Computed values

hexagonal Zr6NiGa2 (space group P-62m, hexagonal) / GAM / formation energy -0.4 eV/atom
tetragonal CoNi2Cu2Al5 (space group P4mm, tetragonal) / MS1 / magnetic moment 0.1 μB/atom
cubic Ba2MgSeO6 (space group Fm-3m, cubic), (001) plane strained biaxially by +1.2% / LDA / volume 12 Å³/atom
orthorhombic Ca2CdPBi (space group Cmc21, orthorhombic) / GAM / volume 29 Å³/atom
orthorhombic ordered Sn0.5Si0.125Ge0.375 (space group Pmm2, orthorhombic) / HSE06 / density of states within about 0.2 eV of the Fermi level 0.022 states/eV per atom
tetragonal Cs2IrCl2Br4 (space group I4/mmm, tetragonal) / MS-PBEl (remark: doubtful: it includes the strain energy of another functional's geometry) / formation energy -1.0 eV/atom
orthorhombic Y2CrRu2 (space group Immm, orthorhombic) / HSE12 (remark: doubtful: it relaxed to a cell whose proportions differ from the given one's by over 8%) / volume 19 Å³/atom
rhombohedral Pb3ZnSTe3 (space group R3m, rhombohedral), at the lattice parameters of Cd3ZnSTe3 / HSE06 (remark: doubtful: a control may not isolate what it is meant to, or may not be quite as described) / computed band gap 0.9 eV
monoclinic Li2YScS4 (space group P2/m, monoclinic), at the lattice parameters of Li2YScSe4 / PBEsol / shear modulus (Hill average) 19.86 GPa / Young's modulus (Hill average) 48.84 GPa / Poisson's ratio (Hill average) 0.230 / longitudinal speed of sound in a polycrystal 4.564 km/s / transverse speed of sound in a polycrystal 2.704 km/s
MAX-phase Nb2GaC / PBEsol / density of states within about 0.2 eV of the Fermi level 0.428 states/eV per atom
triclinic CaZrSiGeO7 (space group P1, triclinic) / HSE06+BSE / binding energy of the lowest direct exciton 1.013 eV / energy of the lowest bright exciton 5.536 eV / refractive index at 589 nm with excitons 1.883
CdMg7S6Se2 (space group P3m1) / MACE-MPA-0 (machine-learned potential) / elastic constant C44 15.69 GPa / Poisson's ratio (Hill average) 0.346 / longitudinal speed of sound in a polycrystal 5.324 km/s / transverse speed of sound in a polycrystal 2.582 km/s / elastic Debye temperature 297.0 K
Li2ZnGeTe4 (space group I-42m) / PBEsol / formation energy -0.4 eV/atom
Sc5CoGa4 (space group P4/mmm), -2% biaxial strain in the (001) plane / PBEsol / density of states within about 0.2 eV of the Fermi level 0.467 states/eV per atom / spin polarisation near the Fermi level -0.99 % / largest spin moment on one atom 0.743 μB / magnetocrystalline anisotropy (positive for an easy axis) -0.001 meV/atom / magnetocrystalline anisotropy per volume (positive for an easy axis) -0.008 MJ/m³ / orbital moment of the most magnetic element 0.034 μB
BaPd2As2 (space group C2/m), at 3 GPa / PBEsol / volume 20 Å³/atom
HgAsP (space group C2) / LDA (remark: doubtful) / density of states within about 0.2 eV of the Fermi level 0.307 states/eV per atom
tetragonal Ti2TaSn (space group P42/mmc, tetragonal) / PET-OMat-S (machine-learned potential) / highest zone-centre vibration of the computed cell 304.8 cm⁻¹
rhombohedral HgZn3S2Se2 (space group R3m, rhombohedral) / r²SCAN / hole mass (harmonic mean over directions) 0.304 m_e
Fe4Co2PtNi3 (space group Amm2), at 12 GPa / r²SCAN / longest distance from Ni to its first shell of neighbours 2.570 Å / change in volume -5.461 %
Mn2FeF9 (space group C2/c) / PBE+U / formation energy -2.7 eV/atom
orthorhombic Nb3SiC (space group Cmcm, orthorhombic) / r²SCAN / volume 14 Å³/atom
Rh8Al5Ga3 (space group P1), P1 order with 58% unlike pairs / PBEsol / volume 14 Å³/atom
hexagonal Nb4ZnAlC2 (space group P-6m2, hexagonal) / PET-OMat-S (machine-learned potential) / bulk modulus 151 GPa
monoclinic C2H4N4 (space group P21/c, monoclinic), at p = 1 GPa / rVV10 (remark: without LO-TO splitting) / highest zone-center phonon 3226 cm-1
monoclinic GeTiO4 (space group C2, monoclinic) / PBEsol (remark: doubtful) / hole mass (harmonic mean over directions) 2.847 m_e
rhombohedral Gd2C (space group R-3m, rhombohedral), uniaxially strained by -3% along [0001] / PBEsol / volume 22 Å³/atom
rhombohedral In2Ga2P3As (space group R3m, rhombohedral) / r²SCAN / volume 24 Å³/atom
monoclinic ZnSb2O6 (space group C2/m, monoclinic), at p = 20 GPa / GLLB-SC / computed smallest direct gap 3.202 eV [measured: ZnSb2O6 (P42/mnm) at ambient pressure: band gap 3.35 eV (powder, UV-vis diffuse reflectance)]
monoclinic MgCdZn2TeSe3 (space group Pm, monoclinic) / HSE06 / lattice constant a 7.308 Å / lattice constant b 4.223 Å / lattice constant c 14.14 Å / density 4.885 g/cm³ / mean distance to the nearest neighbour 2.549 Å / β of the conventional cell 100.0 °
V3NbFe2 (space group P4/mmm) / r²SCAN (remark: doubtful) / elastic constant C13 82.77 GPa / elastic constant C33 175.6 GPa / elastic constant C44 76.82 GPa / largest spin moment on one atom 2.551 μB / Poisson's ratio (Hill average) 0.273 / longitudinal speed of sound in a polycrystal 5.501 km/s
cubic Li3MgO (space group Pm-3m, cubic) / PBEsol / bulk modulus 38 GPa
monoclinic NaAuSe2 (space group C2/m, monoclinic) / MACE-MPA-0 (machine-learned potential) / formation energy -0.5 eV/atom